{"formula": "trigonal SnBi4S7", "sg": "P-3m1", "case": "-2.4% strain applied along the [11-20] axis", "xc": "vdW-DF2", "atomic volume [Å3/atom]": 29}
{"formula": "hexagonal Sc3Pd2Mg3Si", "sg": "P-62m", "xc": "PET-OMAD-S (machine-learned potential)", "remark": "doubtful: it relaxed to a cell whose proportions differ from the given one's by over 8%", "atomic volume [Å3/atom]": 19}
{"formula": "orthorhombic RuPtO4", "sg": "Cmmm", "case": "(001) biaxial strain, ε = +1.2%", "xc": "HISS", "atomic volume [Å3/atom]": 11}
{"formula": "cubic LiTiRhGe", "sg": "F-43m", "xc": "r²SCAN", "atomic volume [Å3/atom]": 14}
{"formula": "orthorhombic TaGeSi", "sg": "Cmmm", "xc": "rev-vdW-DF2", "atomic volume [Å3/atom]": 16}
{"formula": "trigonal CaMg2Sb2", "sg": "P-3m1", "case": "+1% strain applied along the [11-20] axis", "xc": "GGA-PBEsol", "atomic volume [Å3/atom]": 28, "experiment": "unstrained CaMg2Sb2 (P-3m1): volume 28.51 Å³/atom (diffraction)"}
{"formula": "cubic BaMoO3", "xc": "r²SCAN", "atomic volume [Å3/atom]": 13}
{"formula": "hexagonal Nb4VC2N3", "sg": "P-6m2", "xc": "AM05", "atomic volume [Å3/atom]": 10}